Calculated properties

Crystal, Symmetry, Case, Theory, Remark, Result, experiment
zinc indium antimonide Zn2InSb2, P-3m1, "(11-20) surface, 6.5 Å film", HSE06 hybrid DFT, doubtful: it includes the strain energy of another functional's geometry, specific surface energy 0.4 J/m², -
VSn2S4Se2, C2/m, "2D sheet, 2 layers", HSE06+D3(BJ), "doubtful: the cells may differ in a second way, such as a distortion that only some of them made, so their differences needn't come from the stated change", theoretical E_gap 0.3 eV, -
intermetallic Sr2PdIn2Sn4, I4/mmm, -, HSE06 hybrid DFT, -, theoretical E_gap 0.0 eV, -
barium bismuth selenide Ba8Bi5Se, I-4, "neutral Vac_{Bi} defect (site 1 of 2), 28-atom cell, from the pure elements", DFT-LDA, doubtful: it includes the strain energy of another functional's geometry, energy of formation 1.3 eV, -
Sc5CuZn4, P4/mmm, -, PET-MAD-S 1.6 (machine-learned potential), -, formation energy per atom -0.4 eV per atom, -
Cu2FeSiSe4, Fmm2, "Al_{Si} defect, 1 in 4", DFT (PBEsol), -, a 7.724 Å; unit-cell parameter b 7.761 Å; cell parameter along the c axis 10.93 Å; mean dopant-site bond length (CN = 4) 2.398 Å; per-atom volume change ΔV/V0 0.614 %, -
B5P2AsSb2, R3m, "(11-20) surface, 3.4 Å film", HSE06 hybrid DFT, -, "theoretical direct gap Eg,dir 2.071 eV", -
strontium ruthenium oxide SrRu2O6, P6_3/mcm, "(10-11) surface, 4.1 Å film", HSE06 hybrid DFT, -, "theoretical direct gap Eg,dir 0.688 eV", "bulk SrRu2O6 (P-31m): band gap = 0.4 eV (single crystal, 10 K, Ru L3 RIXS)"